| Crystal | Symmetry | Case | Method | Average volume per atom [A^3/atom] | measured |
|---|---|---|---|---|---|
| Al2BP2As | P3m1 | ε_biax = -0.5% in the (0001) plane | PBEsol | 18.1 | - |
| LaSc2NO2 | P-3m1 | - | r2SCAN | 12.9 | - |
| In4NP2As | Pmm2 | - | r2SCAN | 23.4 | - |
| Nb4CuAl | I422 | - | r2SCAN-L | 16.7 | - |
| Cu3CeBi2 | P-3m1 | - | HISS | 21.7 | - |
| ScIn2AlN4 | R-3m | at 4 GPa | PET-OMAD-S (machine-learned potential) | 10.9 | - |
| CdHfN2 | R-3m | - | r2SCAN+SOC | 12.7 | - |
| Mg3ZnSe4 | R-3m | - | PET-OMat-S (machine-learned potential) | 20.6 | - |
| Cs2NaCdF6 | Fm-3m | ε_biax = +3.6% in the (001) plane | HSE06 | 19.0 | - |
| Cr8Al3C | P422 | - | PBEsol | 11.6 | - |
| Sc3HfAl8 | P3m1 | - | r2SCAN+SOC | 17.7 | - |
| Y3GaN | Pm-3m | uniaxially strained by +0.8% along [001] | LDA | 20.2 | - |
| HgTe | F-43m | +2% uniaxial strain along [111] | r2SCAN | 35.9 | unstrained HgTe (F-43m): volume = 33.85 Å³/atom (diffraction) |
| Ba4Sr2Se3Te3 | P-1 | - | r2SCAN | 38.2 | - |
| LiH | R3m | - | BEEF-vdW | 8.2 | LiH (Fm-3m): volume = 8.16 Å³/atom (diffraction) |
| YHSSe | P21/m | - | MACE-MPA-0 (machine-learned potential) | 21.1 | - |
| MgSnO3 | C2/m | - | PET-MAD-S 1.6 (machine-learned potential) | 11.8 | - |
| MgCd3Se4 | P-43m | - | PET-OMAD-S (machine-learned potential) | 27.6 | - |
| SnO2 | Pnma | - | r2SCAN | 11.6 | SnO2 (P42/mnm): volume = 11.91 Å³/atom (diffraction) |
| BeO | F-43m | - | SevenNet-l3i5+D3(BJ) (machine-learned potential) | 6.8 | BeO (P63mc): volume = 6.90 Å³/atom (diffraction) |
| Zr2SSe2Te | Pm | - | r2SCAN+D3(BJ) | 26.7 | - |
| BaAg2Ga | R-3m | - | r2SCAN | 26.6 | - |
| MgNaAgSnS4 | I-4 | - | vdW-DF3-opt2 | 24.8 | - |
| Zn4SeSPo2 | I-4 | uniaxially strained by +3% along [110] | PET-MAD-S 1.6 (machine-learned potential) | 26.1 | - |
| MgHg3SeTe3 | Amm2 | - | PET-OMat-S (machine-learned potential) | 34.7 | - |
| Zr2TiN | Immm | - | mBEEF | 16.7 | - |
| Cs2TiSe3 | Cmcm | ε_biax = +1% in the (010) plane | r2SCAN | 35.8 | - |
| In2Al5P3Sb4 | R3m | - | r2SCAN | 26.9 | - |
| In2Al2PAs3 | P3m1 | - | BLYP | 27.3 | - |
| BaHfAs2O8 | C2/m | at 8 GPa | SevenNet-0 (machine-learned potential) | 14.1 | - |
| ScIr2Al3 | P6/mmm | - | MACE-MPA-0 (machine-learned potential) | 16.2 | - |
| BeCd4SeTe4 | Imm2 | - | HSE06 | 31.1 | - |